MnTe (space group Cmc21) | DFT (PBEsol) | atomic volume: 29.0 Å³/atom; vs observed: MnTe (P63/mmc): volume 25.70 Å³/atom (300 K, diffraction)
Mo2W5 (space group Fmmm) | DFT (PBEsol) | atomic volume: 15.6 Å³/atom
ordered CdS0.5Se0.5 (space group P4/mmm), space group Pmm2 prior to optimization | TPSS | atomic volume: 22.0 Å³/atom
BaBi2Pb (space group P4/mmm) | PET-OMat-S (machine-learned potential) | atomic volume: 34.6 Å³/atom
ordered Sn0.5Ge0.5O2 (space group C2/m) | SevenNet-0 (machine-learned potential) | atomic volume: 21.1 Å³/atom
ordered Si0.5Ge0.5 (space group Cm), under biaxial strain of +0.8% in the (010) plane | DFT (PBE) | atomic volume: 22.4 Å³/atom
C2TiW (space group R-3m) | DFT (PBE) | atomic volume: 10.3 Å³/atom
CsCl-type RuSi (space group Pm-3m) | TPSS | atomic volume: 12.5 Å³/atom